Calculated properties

compound	space group	system	observed	functional	remark	theoretical band gap [eV]
O₆SnSrY₂	R32, no. 155	using the SrBi₂SnO₆ cell parameters	-	HSE06@PBE	-	2.75
MoSeTaTe₃	-	2D slab, +0.5% in-plane uniaxial strain perpendicular to the shortest lattice vector	-	rev-vdW-DF2	-	0.00
MoNbSi₄TiV	Pmm2, no. 25	-	-	r²SCAN	-	0.00
YbH2	Pnma	-2% uniaxial strain along [100]	-	HSE06	4f levels left out	3.52
O₃PbTi	Pm3̄m, no. 221	using the PbHfO₃ cell parameters	-	mBJ	-	2.26
marcasite-type RuSb₂	-	(001) plane strained biaxially by +2%	unstrained RuSb2 (orthorhombic marcasite-type, Pnnm): band gap 0.29 eV (single crystal, electrical resistivity)	WC	doubtful: the gap is so narrow that the bands may be crossed or inverted	0.03
AuBr	-	2D slab, +6% in-plane uniaxial strain perpendicular to the shortest lattice vector, other dimensions fixed	-	HSEsol	-	3.15
Bi₃SbTe₆	-	2D slab	-	PBE0@PBE	-	1.90
HgZnS2	P63mc	+2.25% uniaxial strain along [1-100]	-	PBE0@PBE	-	2.01
ordered SnS₁.₅Se₀.₅	P2₁/m, no. 11	-	-	HSE06	-	1.53
tetragonal Si₂W	I4/mmm, no. 139	-1% [001] uniaxial strain	Si2W (hexagonal, P6222): band gap 0.4 eV (film, resistivity vs temperature)	PBE	-	0.00
Al₆TaTi	Cmmm, no. 65	(001) plane strained biaxially by -1%	-	PBE	-	0.00